DFT results

Eu3ZnN (space group Pm-3m) / r2SCAN / volume: 25.1 Å³ per atom
K2CaY2S5 (space group R3m) / r2SCAN+rVV10 / mass per unit volume: 3.01 g/cm3 / energy relative to competing phases: 47 meV per atom / cohesive energy: 5.03 eV per atom
VMo4GeB2 (space group I4/mcm) / r2SCAN / mass per unit volume: 8.79 g/cm3 / energy relative to competing phases: -11 meV per atom / cohesive energy: 5.89 eV per atom / DOS at the Fermi level: 0.55 per eV per atom
Np3Ir3Ga8 (space group Imm2) / r2SCAN / net spin moment: 0.00 μB/atom
NdSn4As5 (space group R-3m) / r2SCAN (remark: 4f levels left out) / computed VBM–CBM gap: 0.00 eV
(H3O)2NaAl3F12 (space group Pmna) / r2SCAN+rVV10 / mass per unit volume: 2.49 g/cm3 / energy relative to competing phases: 29 meV per atom / cohesive energy: 4.53 eV per atom
(As4S4)(SI2) (space group P1) / r2SCAN+D4 / computed VBM–CBM gap: 1.65 eV
LaPt2Si2 (space group I4/mmm) / r2SCAN / mass per unit volume: 10.59 g/cm3 / energy relative to competing phases: 102 meV per atom / cohesive energy: 6.01 eV per atom / DOS at the Fermi level: 0.56 per eV per atom
CsNaMn4P4 (space group I4mm) / r2SCAN / maximum on-site magnetic moment: 3.55 Bohr magnetons / spontaneous magnetization: 0.00 T / abs((N_↑ − N_↓)/(N_↑ + N_↓)) at EF: 0.0 % / magnetic energy difference ΔE = E_other − EFM (lowest-energy other order): -253 meV per magnetic atom
Cs3TlF6 (space group Fm-3m) / r2SCAN / net spin moment: 0.00 μB/atom
U2Pt5In4 (space group P-3m1), NM calculation / r2SCAN / formation enthalpy: -0.53 eV per atom
Pd3Se2S4 (space group P-1) / r2SCAN (remark: the crystal is unstable) / exothermicity of the O2 uptake reaction: 3.11 eV per molecule
MnFe2TcO6 (space group R3) / r2SCAN+U / mass per unit volume: 5.60 g/cm3 / energy relative to competing phases: 21 meV per atom
P4O6 (space group P21/m) / r2SCAN+D4 / net spin moment: 0.00 μB/atom
Ga2SeS2 (space group Imm2) / r2SCAN+D4 / net spin moment: 0.00 μB/atom
Rb2LiAlF6 (space group Fm-3m) / r2SCAN / formation enthalpy: -3.46 eV per atom
VCrRh6 (space group Pmmn) / r2SCAN / volume: 13.5 Å³ per atom
LiCoAsO4 (space group I-42d) / HSE06 / computed minimum direct band gap: 4.12 eV / mass per unit volume: 4.88 g/cm3
LiNdTiO4 (space group P4/nmm) / r2SCAN / formation enthalpy: -3.31 eV per atom
Ti3Mo2Si3 (space group P63/mcm) / r2SCAN / formation enthalpy: -0.68 eV per atom
CoAlH6 (space group R-3) / r2SCAN / net spin moment: 0.00 μB/atom
(SOCl2)2(Cl2) (space group P-1) / r2SCAN+D4 / mass per unit volume: 1.98 g/cm3
Cs3BO3 (space group P63/m) / PBE / mass per unit volume: 3.84 g/cm3 / energy relative to competing phases: 5 meV per atom / cohesive energy: 4.38 eV per atom
Na2BaAs2 (space group I4/mmm) / HSEsol / formation enthalpy: -0.77 eV per atom
BaMgF4 (space group Cmc21) / PBE0 / formation enthalpy: -3.88 eV per atom
MgBe2N2 (space group P-3m1) / HSE06 / formation enthalpy: -1.13 eV per atom
TaMnP (space group Pnma) / PBE / net spin moment: 0.00 μB/atom
BiCl3 (space group Pnma) / r2SCAN+D4 / mass per unit volume: 4.92 g/cm3 / energy relative to competing phases: -259 meV per atom; vs experiment: BiCl3 (Pna21): density = 4.75 g/cm³ (given as specific gravity)
YOF (space group Pca21) / HSE06 / formation enthalpy: -4.05 eV per atom; vs experiment: YOF (R-3m): formation enthalpy = -1235 kJ/mol (powder, 298 K, oxide melt drop solution calorimetry)
Li5Fe3O8 (space group P2/m) / r2SCAN / computed minimum direct band gap: 0.34 eV
LaZrPN4 (space group P21/m) / r2SCAN+rVV10 / net spin moment: 0.00 μB/atom
palmierite-type Sr3(PO4)2 / a fit to the RPA's screening (on r2SCAN's bands) / screening wave vector: 1.47 Å⁻¹